{"formula": "Y2Ge2O7", "sg": "C2/m", "xc": "r2SCAN meta-GGA", "remark": "without LO-TO splitting", "highest phonon wavenumber at q = 0 (without LO–TO splitting) [cm-1]": 964}
{"formula": "ZrTi2InB", "sg": "P4/mmm", "xc": "HSE06 hybrid DFT", "remark": "without LO-TO splitting", "highest phonon wavenumber at q = 0 (without LO–TO splitting) [cm-1]": 681}
{"formula": "ScAuAg", "sg": "I4mm", "xc": "PET-MAD-S 1.6 (machine-learned potential)", "remark": "without LO-TO splitting", "highest phonon wavenumber at q = 0 (without LO–TO splitting) [cm-1]": 218}
{"formula": "Mo2In3Sb", "sg": "Fmm2", "xc": "r2SCAN meta-GGA", "remark": "without LO-TO splitting", "highest phonon wavenumber at q = 0 (without LO–TO splitting) [cm-1]": 235}
{"formula": "In2GeO", "sg": "R-3m", "xc": "GGA-PBEsol", "remark": "without LO-TO splitting", "highest phonon wavenumber at q = 0 (without LO–TO splitting) [cm-1]": 546}
{"formula": "PbHg4Se4Te", "sg": "I-4m2", "case": "cell parameters taken from CdHg4Se4Te", "xc": "r2SCAN meta-GGA", "remark": "without LO-TO splitting", "highest phonon wavenumber at q = 0 (without LO–TO splitting) [cm-1]": 175}
{"formula": "Ag4SnBi", "sg": "F-43m", "xc": "r2SCAN meta-GGA", "remark": "without LO-TO splitting", "highest phonon wavenumber at q = 0 (without LO–TO splitting) [cm-1]": 206}
{"formula": "Mg2LaHgP3", "sg": "P63/mmc", "case": "+2.4% [11-20] uniaxial strain, lateral dimensions fixed", "xc": "CHGNet 0.3.0 (machine-learned potential)", "remark": "without LO-TO splitting", "highest phonon wavenumber at q = 0 (without LO–TO splitting) [cm-1]": 282}
{"formula": "BaLa2ZnSe5", "sg": "I4/mcm", "xc": "GGA-PBEsol", "remark": "without LO-TO splitting", "highest phonon wavenumber at q = 0 (without LO–TO splitting) [cm-1]": 261}
{"formula": "Ga5AlAs4N2", "sg": "P3m1", "xc": "PET-OMAD-S (machine-learned potential)", "remark": "without LO-TO splitting", "highest phonon wavenumber at q = 0 (without LO–TO splitting) [cm-1]": 674}
{"formula": "Ca4YScTe6", "sg": "C2/m", "xc": "GGA-PBEsol", "remark": "without LO-TO splitting", "highest phonon wavenumber at q = 0 (without LO–TO splitting) [cm-1]": 203}
{"formula": "KVCl6", "sg": "F-43m", "xc": "MACE-MPA-0 (machine-learned potential)", "remark": "without LO-TO splitting", "highest phonon wavenumber at q = 0 (without LO–TO splitting) [cm-1]": 333}
{"formula": "GeSe", "sg": "Cmcm", "xc": "rVV10", "remark": "without LO-TO splitting", "highest phonon wavenumber at q = 0 (without LO–TO splitting) [cm-1]": 289, "observed": "GeSe (gamma, hexagonal layered, P63mc): highest zone-centre phonon = 269 cm⁻¹ (Raman spectroscopy)"}
{"formula": "Fe2AlGe", "sg": "Fm-3m", "xc": "GGA-PBEsol", "remark": "without LO-TO splitting", "highest phonon wavenumber at q = 0 (without LO–TO splitting) [cm-1]": 357}
{"formula": "BaCaAuAg", "sg": "Amm2", "xc": "PET-OMAD-S (machine-learned potential)", "remark": "without LO-TO splitting", "highest phonon wavenumber at q = 0 (without LO–TO splitting) [cm-1]": 151}
{"formula": "Mg2CoZn2Cu", "sg": "C2/m", "xc": "PET-OMat-S (machine-learned potential)", "remark": "without LO-TO splitting", "highest phonon wavenumber at q = 0 (without LO–TO splitting) [cm-1]": 303}
{"formula": "Ge2S3Te", "sg": "P3m1", "xc": "r²SCAN+rVV10", "remark": "without LO-TO splitting", "highest phonon wavenumber at q = 0 (without LO–TO splitting) [cm-1]": 394}
{"formula": "PtSn2", "sg": "Pnnm", "xc": "GGA-PBEsol", "remark": "without LO-TO splitting", "highest phonon wavenumber at q = 0 (without LO–TO splitting) [cm-1]": 183}
{"formula": "VCrB2", "sg": "Amm2", "case": "under an applied pressure of 2.5 GPa", "xc": "HSE06 hybrid DFT", "remark": "without LO-TO splitting", "highest phonon wavenumber at q = 0 (without LO–TO splitting) [cm-1]": 809}
{"formula": "Fe3In", "sg": "Pm-3m", "xc": "optB86b-vdW", "remark": "without LO-TO splitting", "highest phonon wavenumber at q = 0 (without LO–TO splitting) [cm-1]": 266}
{"formula": "Li4Cl3Br", "sg": "Pm-3m", "case": "-1.2% biaxial strain in the (001) plane", "xc": "PET-OMat-S (machine-learned potential)", "remark": "without LO-TO splitting", "highest phonon wavenumber at q = 0 (without LO–TO splitting) [cm-1]": 300}
{"formula": "YNiSi", "sg": "P4/nmm", "xc": "HSE06 hybrid DFT", "remark": "without LO-TO splitting", "highest phonon wavenumber at q = 0 (without LO–TO splitting) [cm-1]": 317}
{"formula": "Sn3Cd2HgTe6", "sg": "P3m1", "xc": "GGA-PBEsol", "remark": "without LO-TO splitting", "highest phonon wavenumber at q = 0 (without LO–TO splitting) [cm-1]": 151}
{"formula": "RhPd2In3", "sg": "P4/mmm", "xc": "GGA-PBEsol", "remark": "without LO-TO splitting", "highest phonon wavenumber at q = 0 (without LO–TO splitting) [cm-1]": 170}